DFT results

r2SCAN+U+rVV10 with independent particles and r2SCAN+U+rVV10's gap, at long wavelengths gives CaCuO2 (Cmcm) a zero-frequency birefringence at the independent-particle level of 0.747 and a n(0) (IPA) of 2.31.
DFT (r2SCAN) predicts that a (131)-oriented surface of BaLaGa3O7 (Cmm2) has a γ_surf of 1.09 J/m².
hybrid DFT (HSE06) predicts that rutile TeO2 has a calculated minimum direct band gap of 1.09 eV and a theoretical density of 6.18 g/cm3. Experiment gives TeO2 (alpha-TeO2 (paratellurite), P41212) a smallest direct gap of 3.79 eV (powder, diffuse reflectance spectroscopy). Experiment gives TeO2 (α (paratellurite), P41212) a density of 6 g/cm³ (single crystal).
DFT (r2SCAN) predicts that Li2CN2 (I4/mmm) has a bulk modulus B of 53 GPa.